Within r²SCAN, CsK$_2$TlNbO$_3$F$_3$ (space group #107) is found to have an electronic contribution to the dielectric constant from r2SCAN of 3.23.

Within r²SCAN, HgIn$_4$Ge$_4$Si$_5$As$_6$ (space group #9) is found to have an electronic contribution to the dielectric constant from r2SCAN of 15.12.

Within r²SCAN, Pb$_2$AlNbO$_6$ (space group #225) is found to have an electronic contribution to the dielectric constant from r2SCAN of 6.12.

Within r²SCAN, CsNa3Li12Ge4O16 (space group I4/m) is found to have an electronic contribution to the dielectric constant from r2SCAN of 2.79.

YAcSe$_3$ (space group #63) was studied in r²SCAN, where its electronic contribution to the dielectric constant from r2SCAN equals 6.85.

Within r²SCAN, CdGa$_2$GeN$_4$ (space group #121) is found to have an electronic contribution to the dielectric constant from r2SCAN of 6.01.

Within r²SCAN, LaCdAsSe (space group #59) is found to have an electronic contribution to the dielectric constant from r2SCAN of 10.17.

Within r²SCAN, ZnAl$_2$GeAs$_4$ (space group #121) is found to have an electronic contribution to the dielectric constant from r2SCAN of 10.36.

Within r²SCAN, Tl$_3$Zn$_2$Ta$_3$O$_{14}$ (space group #166) is found to have an electronic contribution to the dielectric constant from r2SCAN of 6.29.

RuTeS (space group #14) was studied in r²SCAN, where its electronic contribution to the dielectric constant from r2SCAN equals 16.47.

CdZrO$_3$ (space group #62) was studied in r²SCAN, where its electronic contribution to the dielectric constant from r2SCAN equals 4.89.

Within r²SCAN, akimotoite (MgSiO3) (space group R-3) is found to have an electronic contribution to the dielectric constant from r2SCAN of 3.00. When MgSiO3 (Pbca) is measured, the electronic permittivity is 2.66 (along c, 60 K, polarised infrared reflectance).

Within r²SCAN, CaGeO3 perovskite (space group Pnma) is found to have an electronic contribution to the dielectric constant from r2SCAN of 4.08.

Within r²SCAN, LiYS$_2$ (space group #166) is found to have an electronic contribution to the dielectric constant from r2SCAN of 5.36.

Be$_2$B$_2$PN$_5$ (space group #5) was studied in r²SCAN, where its electronic contribution to the dielectric constant from r2SCAN equals 4.51.

Within r²SCAN, La3InSe6 (space group Cmc21) is found to have an electronic contribution to the dielectric constant from r2SCAN of 6.69.

Y2O2Se (space group P-3m1) was studied in r²SCAN, where its electronic contribution to the dielectric constant from r2SCAN equals 5.07.

(AsH$_3$)(H$_2$S)$_7$(As$_4$S$_4$)$_4$ (space group #1) was studied in r²SCAN, where its electronic contribution to the dielectric constant from r2SCAN equals 4.50.

Within r²SCAN, HgVO$_3$ (space group #2) is found to have an electronic contribution to the dielectric constant from r2SCAN of 5.79.

Within r²SCAN, ordered GeTe$_{0.5}$S$_{1.5}$ (space group #82) is found to have an electronic contribution to the dielectric constant from r2SCAN of 6.31.

Within r²SCAN, Sr$_4$GeSi$_3$O$_8$(OH)$_8$ (space group #3) is found to have an electronic contribution to the dielectric constant from r2SCAN of 2.75.

In$_2$GaN$_3$ (space group #36) was studied in r²SCAN, where its electronic contribution to the dielectric constant from r2SCAN equals 7.30.

LuHf2ZrN5 (space group Cm) was studied in r²SCAN, where its electronic contribution to the dielectric constant from r2SCAN equals 7.42.

Within r²SCAN, AlP (space group #10) is found to have an electronic contribution to the dielectric constant from r2SCAN of 7.53. In experiments on AlP (sphalerite, F-43m), the electronic permittivity is 7.5 (derived from refractive index measurements).